Simulation summary

[BLYP] TiRh2 (No. 65): density of electronic states g(E) within roughly 0.2 eV on either side of the Fermi level = 0.754 states/eV per atom
[rev-vdW-DF2] Ti2Rh2Co3Ni (Fmmm), +2.4% uniaxial strain along [001]: density of electronic states g(E) within roughly 0.2 eV on either side of the Fermi level = 1.174 states/eV per atom
[rVV10] Hf2SSe2Te (No. 156) (remark: without LO-TO splitting): highest phonon wavenumber at q = 0 (without LO–TO splitting) = 281 cm^-1
[r2SCAN meta-GGA] InGa2Al2As5 (No. 119): V/N = 23.9 Å³ per atom
[rVV10] NbSi2 (No. 63), +1.2% isotropic strain within the (001) plane: V/N = 15.8 Å³ per atom [measured: unstrained NbSi2 (P6222): volume 14.60 Å³/atom (diffraction)]
[MACE-MPA-0 (machine-learned potential)] Sn3Ge8Pb (No. 156): lowest zone-centre optic mode frequency (negative when imaginary) = 27.22 cm^-1
[DFT (PBEsol)] Z-phase TaCrN, -0.75% isotropic strain within the (001) plane: calculated Eg = 0.00 eV
[vdW-DF3-opt2] SrAg (No. 166): V/N = 35.4 Å³ per atom [measured: SrAg (Pnma): volume 31.59 Å³/atom (diffraction)]